r2SCAN run on tetragonal In4GaN5 [I-4], silicon substituting for nitrogen (next to 4 In), 1 in every 15 substituted finished: a = 7.862 Å, lattice parameter c = 4.937 Å, avg. dopant–NN distance (4 neighbors) = 2.471 Å, change in cell volume per atom = 4.129 %
r2SCAN run on tetragonal La2Ir2Pt2P3 [I-4m2] finished: a = 4.109 Å, lattice parameter c = 19.52 Å
r2SCAN run on tetragonal Ta2VSi2 [P4/mbm], hafnium substituting for vanadium, 1 in every 6 substituted finished: a = 6.537 Å, lattice parameter c = 3.527 Å, avg. dopant–NN distance (4 neighbors) = 2.628 Å, change in cell volume per atom = 1.625 %
r2SCAN run on cubic ZrRu3C [Pm-3m], tantalum substituting for zirconium, 1 in every 8 substituted finished: a = 4.066 Å, avg. dopant–NN distance (12 neighbors) = 2.825 Å, change in cell volume per atom = -0.455 %
r2SCAN run on Ag2HgSnS2Te2 [Fmm2] finished: a = 8.486 Å, b lattice parameter = 8.909 Å, lattice parameter c = 12.34 Å
r2SCAN run on tetragonal ScRh2Ni [P4/mmm], iron substituting for rhodium, 1 in every 16 substituted finished: a = 3.893 Å, lattice parameter c = 3.706 Å, avg. dopant–NN distance (12 neighbors) = 2.699 Å, change in cell volume per atom = 0.161 %
r2SCAN run on NiTiO3 [R3c] (remark: not the ground state) finished: a = 5.006 Å, lattice parameter c = 13.81 Å; vs experimental value: NiTiO3 (R3c): a = 5.021, c = 13.84 Å (film, high-resolution X-ray diffraction)
r2SCAN+D3(BJ) run on monoclinic NbW3S3Se5 [Cm] finished: a = 26.12 Å, b lattice parameter = 3.286 Å, lattice parameter c = 5.694 Å
r2SCAN run on BaCaN4 [C2] finished: a = 6.666 Å, b lattice parameter = 4.157 Å, lattice parameter c = 6.926 Å
r2SCAN run on Ga5Al3As7Sb [Pm] finished: a = 7.022 Å, b lattice parameter = 4.053 Å, lattice parameter c = 13.43 Å
r2SCAN run on Au5Cu3 [P4/mmm] finished: a = 2.869 Å, lattice parameter c = 14.87 Å, density = 15.95 g/cc, average nearest-neighbor distance = 2.680 Å, minimum nearest-neighbour distance = 2.677 Å
r2SCAN run on Co3Ni2Cu5 [P3m1], Fe substituting for Cu (site 1 of 5), 5% Fe finished: a = 2.491 Å, lattice parameter c = 20.58 Å, avg. dopant–NN distance (12 neighbors) = 2.525 Å, change in cell volume per atom = 0.162 %
r2SCAN run on rhombohedral Mn3Fe4 [R3], copper substituting for iron (site 2 of 2), 1 in every 20 substituted (remark: doubtful) finished: a = 11.07 Å, lattice parameter c = 2.549 Å, avg. dopant–NN distance (8 neighbors) = 2.575 Å, change in cell volume per atom = 15.03 %
PBEsol run on Ge6SSeTe4 [Pm] finished: a = 7.313 Å, b lattice parameter = 4.065 Å, lattice parameter c = 10.01 Å
r2SCAN run on rhombohedral Zr3Ir4 [R-3], manganese substituting for iridium (14-fold site), 1 in every 16 substituted finished: a = 12.27 Å, lattice parameter c = 5.626 Å, avg. dopant–NN distance (14 neighbors) = 2.973 Å, change in cell volume per atom = 0.376 %
PBEsol run on Sn4GeS4Se [Cm], Al substituting for Sn (site 1 of 4), 1 in 12 finished: a = 6.935 Å, b lattice parameter = 3.926 Å, lattice parameter c = 16.88 Å, avg. dopant–NN distance (6 neighbors) = 2.568 Å, change in cell volume per atom = -2.209 %